Computed values

K₂LiSb in F4̄3m by HSE06 hybrid DFT => ΔEf -0.45 eV per atom
AgAlGeSe₃S in P1 by DFT (PBEsol) (remark: doubtful) => directionally averaged hole effective mass (harmonic mean) 0.348 m0
Cu₂MgSnSSe₃ in Cm, on the lattice of Cu2CdSnSSe3 by r2SCAN meta-GGA => lowest ω_opt(Γ) (< 0 if imaginary) 61.85 cm^-1
In2PSb in P3m1 by DFT (PBEsol) (remark: without LO-TO splitting) => highest Γ-point phonon frequency 309 cm^-1
Au₅AgGa in P4/mmm by DFT (PBEsol) => bulk resistivity at room temperature 7.0 μΩ-cm
rock-salt vanadium monocarbide by r2SCAN meta-GGA => mean density of states in a window of roughly ±0.4 eV centred on EF 0.544 states/eV per atom, maximum zone-centre phonon frequency ω_max of the modelled cell 646.8 cm^-1
ordered Hf₀.₅Ti₀.₅Mn₂ in F4̄3m by mBEEF (remark: doubtful) => net magnetic moment μ 0.59 μB/atom
Mg₂CuAgSb₂ in P4̄m2 by DFT-LDA => average volume per atom 20.3 Å³/atom
Ge₂As₂Te₅ in P3̄m1 by vdW-DF2 => average volume per atom 32.3 Å³/atom
BZO in Imma by r2SCAN meta-GGA => computed direct band gap 3.731 eV; vs experiment: BaZrO3 (cubic perovskite, Pm-3m): smallest direct gap 4.86 eV (UV-visible transmittance)
TiTaNb2W4 in C2/m by r2SCAN+SOC => mean density of states in a window of roughly ±0.2 eV centred on EF 0.959 states/eV per atom
Li2TiN2 in P-3m1, +1.2% uniaxial strain along [1-100] by DD-RSH-CAM => computed E_gap 2.20 eV
silver metaborate in I4̄2d by evGW@r2SCAN => computed E_gap 3.44 eV
Mg₂Cd₄TeSSe₄ in C2/m by HSE06 hybrid DFT => average volume per atom 22.6 Å³/atom
germanium in Cmcm by HSE06 hybrid DFT => average volume per atom 23.0 Å³/atom; vs experiment: Ge (Fd-3m): volume 22.64 Å³/atom (298 K, diffraction)
Pb₃Ge₁₁ in R3m by r2SCAN meta-GGA (remark: doubtful; metallic, and in good metals electrons carry most of the heat; the lattice part leaves out scattering by electrons, so may be too high) => lattice thermal conductivity in the c direction at 300 K 5.093 W m-1 K-1